1. zinc-blende CdSe (F-43m): vdW-DF2 calculated E_g 0.2 eV; vs expt.: band gap = 1.67 eV (zincblende)
2. LaLuO8V2 (I-4m2): r2SCAN m_e* 1.22 m_e
3. zinc-blende GaAs (F-43m), +0.75% shear strain between [110] and [001]: bond-order (force field) strain-induced change in total energy 0.191 meV/atom, shear stress 0.362 GPa
4. CaZn2As2 (P-3m1): PBEsol m_h* (harmonic average over directions) 0.143 m_e
5. Li3Sb (Fm-3m): PBEsol m_e* 0.37 m_e
6. scheelite-type SrMoO4 (I41/a): PBEsol C13 46.08 GPa, C33 104.3 GPa, C44 33.74 GPa, ν_VRH 0.298, polycrystalline longitudinal elastic wave velocity v_l 4.957 km/s, S-wave velocity of the polycrystalline material 2.660 km/s; vs expt.: C13 = 44.4 GPa (tetragonal), C33 = 104 GPa (tetragonal, single crystal, 298 K), C44 = 35 GPa (tetragonal), Poisson's ratio = 0.301 (Hill average from single-crystal elastic constants, ultrasonic pulse), longitudinal speed of sound = 5.106 km/s (298 K, Hill average from single-crystal elastic constants, ultrasonic pulse), transverse speed of sound = 2.712 km/s (Hill average from single-crystal elastic constants, ultrasonic pulse)
7. Li2MgO2 (P-3m1): MACE-MPA-0+D3(BJ) (machine-learned potential) K_0 116 GPa
8. tetragonal Pt2Si, (001)-plane biaxial strain: -3%: PBEsol in-plane ρλ product 13.14 10⁻¹⁶ Ω m², ρ_0λ along c 6.443 10⁻¹⁶ Ω m², strain-induced change in total energy 33.35 meV/atom, avg. in-plane stress (+ = tension) -11.73 GPa
9. GaN2Y (P-4m2), (001)-plane biaxial strain: -1%: GW (G0W0@PBEsol) calculated E_g 1.3 eV
10. CNNbTa (P3m1): PBEsol Θ_D (elastic) 639.8 K
11. OZn (F-43m), (001) biaxial strain, ε_∥ = +2.25%, ε_⊥ = 0: PET-MAD-S 1.6+D3(BJ) (machine-learned potential) strain-induced change in total energy 11.10 meV/atom, avg. in-plane stress (+ = tension) 6.461 GPa
12. Al4CoNi3 (Im-3m): LDA (remark: doubtful: it includes the strain energy of another functional's geometry) enthalpy of mixing ΔH_mix from the Pm-3m end members NiAl and CoAl 15.80 meV/atom
13. cubic GaP, under 8 GPa: PBEsol lattice parameter a 5.294 Å, ρ_calc 4.507 g/cm^3, average distance from each atom to its closest neighbor 2.292 Å, minimum first-shell coordination distance d_min of P 2.292 Å, maximum distance from P to its first-shell neighbors 2.292 Å, volumetric strain -7.580 %; vs expt.: GaP (zinc blende, F-43m) at ambient pressure: density = 4.1 g/cm³ (direct measurement); GaP (zincblende, F-43m) at ambient pressure: a = 5.451 Å (300 K)
14. GeSiTiV (Cmm2), with the lattice vectors of TiNbSiGe: r2SCAN average distance from each atom to its closest neighbor 2.558 Å, ⟨d_NN⟩ (V site, 12-fold coordination) 2.816 Å
15. AlAs3Ga2 (I-4m2), +1.5% axial strain in the [100] direction: PBE0 calculated E_g 2.1 eV
16. NV3 (P6322), with the lattice vectors of Ni3N: PBEsol average distance from each atom to its closest neighbor 1.867 Å, ⟨d_NN⟩ (V site, 2-fold coordination) 1.867 Å
17. zinc-blende SZn (F-43m): PBE mean atomic volume 20 Å^3/atom; vs expt.: volume = 19.78 Å³/atom (diffraction)
18. GaAl2P2Sb (Cm): PBEsol m_e* 0.34 m_e
19. C4MoSi3 (P3m1): PBEsol K_0 224 GPa
20. N2NbTi (P-6m2): PBEsol mean atomic volume 10 Å^3/atom
21. delafossite AlCuO2 (R-3m), under 16 GPa: PBEsol static dielectric constant κ 10; vs expt.: AlCuO2 (R-3m) at ambient pressure: static permittivity = 9.3 (single crystal, in the basal plane, infrared reflectance and fringe fit)
22. GaInO2 (R-3m): PET-OMAD-S (machine-learned potential) (remark: without LO-TO splitting) ω_max(Γ) 592 cm^-1
23. Si5Sn3 (P-4m2): PET-OMAD-S (machine-learned potential) mean atomic volume 25 Å^3/atom
24. rock-salt SrO (Fm-3m): r2SCAN+D3(BJ) heat of formation -3.1 eV per atom; vs expt.: formation enthalpy = -589.5 kJ/mol